{"compound": "In₄Ga₂P₃As₃", "space_group": "Cm", "method": "DFT (PBEsol)", "average volume per atom [Å^3/atom]": 24.8}
{"compound": "Bi₂Sb₂PO₄Cl", "space_group": "Cm", "method": "DFT (PBE)", "average volume per atom [Å^3/atom]": 18.9}
{"compound": "ZrCuSiP", "space_group": "P4/nmm", "method": "DFT (PBEsol)", "average volume per atom [Å^3/atom]": 14.8}
{"compound": "YNbO4", "space_group": "P2/c", "method": "SevenNet-l3i5 (machine-learned potential)", "average volume per atom [Å^3/atom]": 12.7, "experiment": "YNbO4 (C2/c): volume = 12.22 Å³/atom (diffraction)"}